Simulation summary

the CMoNTa (11-20) surface (space group P3m1) (5.9 Å slab) was studied in PBE, where its mean density of states in a window of roughly ±0.2 eV centred on EF equals 0.426 states/eV per atom.

HfO4Ti (space group P-42_1m) was studied in HSE06, where its theoretical Eg^dir equals 4.004 eV.

Within PBEsol, the Sm-type Li (11-20) surface (7.7 Å slab) is found to have a mean density of states in a window of roughly ±0.4 eV centred on EF of 0.520 states/eV per atom.

In substituting for Si in β-Si3N4 (space group P63/m) (8.33% In) was studied in HSE03 (remark: doubtful: the moment doesn't fit the electron count, so bands are partly filled on this k-mesh), where its theoretical largest Eg near the Fermi energy equals 4.849 eV, its theoretical energy of the lowest unoccupied state relative to the highest occupied state equals 0.000 eV, its net spin magnetisation per cell equals 0.741 μB and its largest on-site spin moment equals 0.250 μB. In the lab, undoped Si3N4 (amorphous) shows a band gap of 5.0 eV (298 K).

Pb substituting for In (site 1 of 2) in In2Al3Sb5 (space group Cm) (1 in 6) was studied in PBE, where its lattice constant a equals 7.851 Å, its cell length b equals 4.523 Å, its lattice parameter c equals 18.80 Å, its average nearest-neighbor distance at the 4-coordinate dopant site equals 2.971 Å and its change in average atomic volume equals 1.439 %.

B8MoW (space group P-1) was studied in PW91, where its mean density of states in a window of roughly ±0.4 eV centred on EF equals 0.102 states/eV per atom.

the alpha-Li3Sb (0001) surface (16.7 Å slab) was studied in PBE0@PBE, where its theoretical Eg^dir equals 2.708 eV. Experimentally, Li3Sb (Fm-3m) has a smallest direct gap of 3.1 eV (film, optical).

Within PET-OMAD-S (machine-learned potential), HfNbN2 (space group P-6m2) is found to have an incompressibility of 264 GPa.

InAlGa2O6 (space group Cm) was studied in PBEsol, where its theoretical electronic band gap equals 2.17 eV.

Within LDA, the AsGePZn (11-20) surface (space group R3m) (7.8 Å slab) is found to have a theoretical electronic band gap of 0.35 eV.

Within PBEsol, the orthorhombic ClNaO4 (001) surface (10.7 Å slab) is found to have a γ_surf of 0.11 J m⁻².

Neutral Zn_{Cd} in CdMg2O6Zn3 (space group P3m1) (48 atoms per supercell, pure elements as reference) was studied in PBEsol, where its E_form equals -0.53 eV.

Within r2SCAN, a two-dimensional (2D) nanosheet of Ge4S3Se (remark: doubtful: it includes the strain energy of another functional's geometry) is found to have an enthalpy of formation of -0.14 eV atom⁻¹.

the rutile O2V (100) surface (6.8 Å slab) was studied in LDA, where its mean density of states in a window of roughly ±0.2 eV centred on EF equals 0.503 states/eV per atom, its spin polarization P close to the Fermi level equals 41.66 % and its largest on-site spin moment equals 0.959 μB.

GeSi (space group Pmma) was studied in PET-OMAD-S (machine-learned potential), where its enthalpy of formation equals 0.01 eV atom⁻¹.

Within PBE+D3(BJ), neutral V_{Ge} in GeMg2N4Si (space group P2_1) (cell size N_atoms = 32) (remark: doubtful: the moment doesn't fit the electron count, so bands are partly filled on this k-mesh) is found to have a net spin magnetisation per cell of 2.959 μB and a largest on-site spin moment of 0.734 μB.

Within r2SCAN, neutral V_{Ge} in Ge2MoSi2W (space group Cmmm) (cell size N_atoms = 36) is found to have an average outward breathing displacement of the defect's nearest neighbours of -0.056 Å and a maximum host-atom displacement of 0.250 Å.

Within PBE+D3, the Mg3O5Zn2 (100) surface (space group C2/m) (17.5 Å slab) (remark: doubtful: it includes the strain energy of another functional's geometry) is found to have a γ_surf of 2.82 J m⁻².

Within r2SCAN, Ru substituting for Co (next to 12 Co) in FeCo3 (space group P4/mmm) (1 in 24) is found to have a mean density of states in a window of roughly ±0.4 eV centred on EF of 0.726 states/eV per atom, a spin polarization P close to the Fermi level of -61.22 %, a net spin magnetisation per cell of 65.37 μB and a largest on-site spin moment of 2.918 μB.

Within PBEsol, the Ga2ScZr (110) surface (space group Pmmm) (7.2 Å slab) is found to have a mean nearest-neighbour distance of 2.821 Å, a vertical distance between the film's topmost and bottommost nuclei of 5.002 Å and a separation of the closest pair of atoms of 2.755 Å.

Within PBEsol, the WC-type NNb (11-20) surface (space group P-6m2) (7.3 Å slab) is found to have a mean density of states in a window of roughly ±0.2 eV centred on EF of 0.569 states/eV per atom.

Within PBEsol, the InPdSn2 (11-20) surface (space group P-3m1) (8.9 Å slab) is found to have a mean density of states in a window of roughly ±0.2 eV centred on EF of 0.516 states/eV per atom.

Within HSE06@PBE, the Hf2In2O7 (010) surface (space group C2/m) (13.5 Å slab) is found to have a valence band maximum below the vacuum level of 8.25 eV.

Within LDA, the AsBiGaIn (11-20) surface (space group P3m1) (6.5 Å slab) is found to have a γ_surf of 0.49 J m⁻².

the Mn3Pt (0001) surface (space group P6_3/mmc) (4.0 Å slab) was studied in revPBE (remark: doubtful), where its work function φ equals 4.86 eV.

Within PBEsol, the GaNbO4 (110) surface (space group C2/m) (7.2 Å slab) is found to have a mean nearest-neighbour distance of 1.837 Å, a vertical distance between the film's topmost and bottommost nuclei of 6.399 Å and a separation of the closest pair of atoms of 1.788 Å.

A neutral S vacancy in AlPS4 (space group I-4) (30-atom cell, from the pure elements) was studied in PET-OMat-S (machine-learned potential), where its E_form equals 1.63 eV.

A (010) film of Ta2O5 (about 13 Å thick, with Se for the outermost O) was studied in WC, where its work function φ equals 4.31 eV.

Neutral V_{Ag} in Ag3Cd (space group P6_3/mmc) (24-atom cell, Ag-rich growth conditions) was studied in PBEsol, where its E_form equals 0.72 eV.

Within RPBE, a two-dimensional (2D) nanosheet of Hf2SSe4Sn2Te3 (remark: doubtful) is found to have a work function φ of 5.64 eV.

Within PBE, Bi2Sb2Se3Te3 (space group Cm) (remark: doubtful) is found to have a directional harmonic mean hole mass ⟨1/mh*⟩⁻¹ of 0.394 m0.

the NiAs-type MgTe (10-10) surface (space group P6_3/mmc) (18.1 Å slab) was studied in r2SCAN, where its valence band maximum below the vacuum level equals 5.94 eV.